Calculated properties

Crystal	Symmetry	System	Functional	Remark	Result	experiment
K8CrO6	P63cm	-	PBE+U	-	unit-cell edge length a 7.080 Å; cell parameter along the c axis 14.71 Å	-
ordered In₀.₃₇₅Ga₀.₂₅Al₀.₃₇₅P	Cm, no. 8	-1.5% biaxial strain in the (001) plane	r2SCAN	-	unit-cell edge length a 25.66 Å; unit-cell edge length b 3.914 Å; cell parameter along the c axis 6.966 Å; mass density 3.873 g/cm3; mean distance to the closest neighbouring atom 2.377 Å; shortest Al–neighbor distance in the first coordination shell 2.329 Å	-
AlBN2	P-3m1	at 8 GPa	rev-vdW-DF2	-	unit-cell edge length a 2.849 Å; cell parameter along the c axis 11.91 Å; mass density 2.610 g/cm3; mean distance to the closest neighbouring atom 1.645 Å; mean bond length between the Al site and its 3 nearest neighbours 1.645 Å	-
Mg₄HfSiO₈	C2/m, no. 12	+1% uniaxial strain along [010]	PBE	-	unit-cell edge length a 10.40 Å; unit-cell edge length b 6.031 Å; cell parameter along the c axis 6.022 Å; mass density 4.655 g/cm3; mean distance to the closest neighbouring atom 1.915 Å; shortest O–neighbor distance in the first coordination shell 1.792 Å	-
LiMn₂O₃	C2/c, no. 15	+2% biaxial strain in the (100) plane	PBEsol	not the ground state	unit-cell edge length a 5.252 Å; unit-cell edge length b 8.697 Å; cell parameter along the c axis 9.984 Å; mass density 4.828 g/cm3; mean distance to the closest neighbouring atom 2.013 Å; shortest Li–neighbor distance in the first coordination shell 2.135 Å	-
ordered YGa₀.₅Al₀.₅N₂	Pmm2, no. 25	-	PBE	-	unit-cell edge length a 3.537 Å; unit-cell edge length b 4.802 Å; cell parameter along the c axis 6.530 Å; mass density 4.950 g/cm3; mean distance to the closest neighbouring atom 2.043 Å	-
Nb₂CN	P4/nmm, no. 129	-	r2SCAN	-	unit-cell edge length a 3.142 Å; cell parameter along the c axis 8.916 Å; mass density 7.993 g/cm3; mean distance to the closest neighbouring atom 2.201 Å	-
InAl4BN6	P3m1	-	PBEsol	-	unit-cell edge length a 3.094 Å; cell parameter along the c axis 15.21 Å; mass density 4.183 g/cm3; mean distance to the closest neighbouring atom 1.828 Å	-
ScNbPS₂	R3m, no. 160	-	PBE+D3(BJ)	-	unit-cell edge length a 3.503 Å; cell parameter along the c axis 26.21 Å; mass density 4.165 g/cm3; mean distance to the closest neighbouring atom 2.484 Å; shortest P–neighbor distance in the first coordination shell 2.524 Å; longest P–X distance (X = first-shell neighbor) 2.654 Å	-
Co2CrFe3O8	R-3m	+0.75% biaxial strain in the (0001) plane	PBE	-	unit-cell edge length a 5.893 Å; cell parameter along the c axis 14.61 Å; mass density 5.279 g/cm3; mean distance to the closest neighbouring atom 1.940 Å; shortest Fe–neighbor distance in the first coordination shell 2.031 Å; longest Fe–X distance (X = first-shell neighbor) 2.058 Å	-
Na₆TiCr₂F₁₈	P321, no. 150	-	PBE+U	-	unit-cell edge length a 9.316 Å; cell parameter along the c axis 5.174 Å	-
K2TaSbO6	P4/mmm	+3% uniaxial strain along [110]	r2SCAN	-	unit-cell edge length a 4.025 Å; cell parameter along the c axis 7.909 Å; mass density 6.185 g/cm3; mean distance to the closest neighbouring atom 2.153 Å; shortest O–neighbor distance in the first coordination shell 1.972 Å; longest O–X distance (X = first-shell neighbor) 2.013 Å	-
PtNiGe₂	Pmc2₁, no. 26	-1.6% biaxial strain in the (001) plane	PBE	-	unit-cell edge length a 3.548 Å; unit-cell edge length b 5.970 Å; cell parameter along the c axis 5.690 Å; mass density 10.99 g/cm3; mean distance to the closest neighbouring atom 2.419 Å; shortest Ge–neighbor distance in the first coordination shell 2.398 Å	-
Co3NiSi8	Pmmm	+4.5% uniaxial strain along [100]	PBE	-	unit-cell edge length a 3.963 Å; unit-cell edge length b 5.236 Å; cell parameter along the c axis 7.609 Å; mass density 4.839 g/cm3; mean distance to the closest neighbouring atom 2.312 Å; shortest Ni–neighbor distance in the first coordination shell 2.353 Å	-
ordered SnS₀.₅Se₀.₅	Amm2, no. 38	-1.5% biaxial strain in the (001) plane	rev-vdW-DF2	-	unit-cell edge length a 4.131 Å; unit-cell edge length b 4.123 Å; cell parameter along the c axis 11.67 Å; mass density 5.819 g/cm3; mean distance to the closest neighbouring atom 2.683 Å; shortest Se–neighbor distance in the first coordination shell 2.750 Å	-
TlMnPO4	P21/c	-	PBE+U	-	unit-cell edge length a 9.700 Å; unit-cell edge length b 5.842 Å; cell parameter along the c axis 8.108 Å; ∠(a, c) of the conventional cell 104.7 deg	-
Ti3Nb3Al2C4	P3m1	+1.5% biaxial strain in the (0001) plane	PBEsol	-	unit-cell edge length a 3.122 Å; cell parameter along the c axis 18.45 Å; mass density 5.590 g/cm3; mean distance to the closest neighbouring atom 2.261 Å; shortest Nb–neighbor distance in the first coordination shell 2.143 Å; longest Nb–X distance (X = first-shell neighbor) 2.150 Å	-
ordered Rb₀.₅K₀.₅AsF₆	P1̄, no. 2	+0.8% biaxial strain in the (001) plane	PBEsol	-	unit-cell edge length a 5.040 Å; unit-cell edge length b 5.043 Å; cell parameter along the c axis 9.985 Å; mass density 3.398 g/cm3; mean distance to the closest neighbouring atom 1.905 Å; shortest As–neighbor distance in the first coordination shell 1.751 Å	-
GdRu4Sb12	Im-3	-	PBE+U	-	unit-cell edge length a 9.378 Å	-
CdSbS2Br	C2/m	+3% uniaxial strain along [100]	r2SCAN	-	unit-cell edge length a 13.46 Å; unit-cell edge length b 3.918 Å; cell parameter along the c axis 9.740 Å; mass density 4.893 g/cm3; mean distance to the closest neighbouring atom 2.594 Å; shortest S–neighbor distance in the first coordination shell 2.472 Å	CdSbS2Br (C2/m): a = 12.938 Å (293.15 K, X-ray diffraction, on the paper's own axes)
LiCdNi₂F₇	Imma, no. 74	-	PBE+U	-	unit-cell edge length a 7.152 Å; unit-cell edge length b 7.336 Å; cell parameter along the c axis 10.22 Å	-
ordered In₀.₅Al₀.₅Bi	R3̄m, no. 166	+3% uniaxial strain along [0001]	PBE	-	unit-cell edge length a 4.204 Å; cell parameter along the c axis 22.96 Å; mass density 7.933 g/cm3; mean distance to the closest neighbouring atom 3.024 Å; shortest Al–neighbor distance in the first coordination shell 2.951 Å; longest Al–X distance (X = first-shell neighbor) 2.951 Å	-
FeZnPBr	Pm	-	PBE	-	unit-cell edge length a 6.915 Å; unit-cell edge length b 3.448 Å; cell parameter along the c axis 7.137 Å; mass density 5.142 g/cm3; mean distance to the closest neighbouring atom 2.444 Å; ∠(a, c) of the conventional cell 118.2 deg	-
high tridymite (SiO₂)	-	-	PBE	-	unit-cell edge length a 5.276 Å; cell parameter along the c axis 8.612 Å; mass density 1.922 g/cm3; mean distance to the closest neighbouring atom 1.615 Å	a = 5.01, c = 8.18 Å (α-tridymite, hexagonal cell), density 2.2 g/cm³ (high tridymite, high-temperature form)
MnFeCo₂	P2/m, no. 10	-	PBEsol	-	unit-cell edge length a 2.429 Å; unit-cell edge length b 3.949 Å; cell parameter along the c axis 4.614 Å; mass density 8.688 g/cm3; mean distance to the closest neighbouring atom 2.409 Å; ∠(a, c) of the conventional cell 99.15 deg	-
rock-salt TiN	Fm3̄m, no. 225	+1.5% uniaxial strain along [111]	PBE	-	unit-cell edge length a 4.260 Å; mass density 5.317 g/cm3; mean distance to the closest neighbouring atom 2.130 Å; shortest Ti–neighbor distance in the first coordination shell 2.130 Å; longest Ti–X distance (X = first-shell neighbor) 2.130 Å; average transverse strain -0.379 %	unstrained TiN (Fm-3m): a = 4.23 Å; unstrained TiN (cubic (fcc), Fm-3m): density 5.4 g/cm³
Zr2Sn2S7Se	P3m1	at 1 GPa	r2SCAN+D3(BJ)	-	unit-cell edge length a 3.664 Å; cell parameter along the c axis 23.34 Å; mass density 4.426 g/cm3; mean distance to the closest neighbouring atom 2.570 Å; shortest Se–neighbor distance in the first coordination shell 2.677 Å; longest Se–X distance (X = first-shell neighbor) 2.677 Å	-
matlockite PbFCl	-	at 2 GPa	r2SCAN	-	unit-cell edge length a 4.071 Å; cell parameter along the c axis 7.143 Å; mass density 7.342 g/cm3; mean distance to the closest neighbouring atom 2.698 Å; shortest Pb–neighbor distance in the first coordination shell 2.517 Å; longest Pb–X distance (X = first-shell neighbor) 2.517 Å	PbFCl (P4/nmm) at ambient pressure: a = 4.11, c = 7.246 Å; PbFCl (matlockite, P4/nmm) at ambient pressure: density 7.05 g/cm³
Cu₃V₂MnO₆	C2/m, no. 12	-	PBE+U	-	unit-cell edge length a 5.486 Å; unit-cell edge length b 9.122 Å; cell parameter along the c axis 5.994 Å; ∠(a, c) of the conventional cell 106.2 deg	-
ordered AlTe₀.₂₅Se₀.₂₅S₀.₅	P3m1, no. 156	+1.5% biaxial strain in the (0001) plane	PBE+D3(BJ)	-	unit-cell edge length a 3.780 Å; cell parameter along the c axis 15.99 Å; mass density 3.176 g/cm3; mean distance to the closest neighbouring atom 2.453 Å; shortest Al–neighbor distance in the first coordination shell 2.379 Å; longest Al–X distance (X = first-shell neighbor) 2.606 Å	-
VW₂NbS₈	Pmm2, no. 25	-0.8% biaxial strain in the (010) plane	PBE+D3(BJ)	-	unit-cell edge length a 3.165 Å; unit-cell edge length b 11.97 Å; cell parameter along the c axis 5.475 Å; mass density 6.149 g/cm3; mean distance to the closest neighbouring atom 2.387 Å; shortest S–neighbor distance in the first coordination shell 2.356 Å	-
CuCoCrF₆	P4₂nm, no. 102	-	PBE+U	-	unit-cell edge length a 4.816 Å; cell parameter along the c axis 9.616 Å	-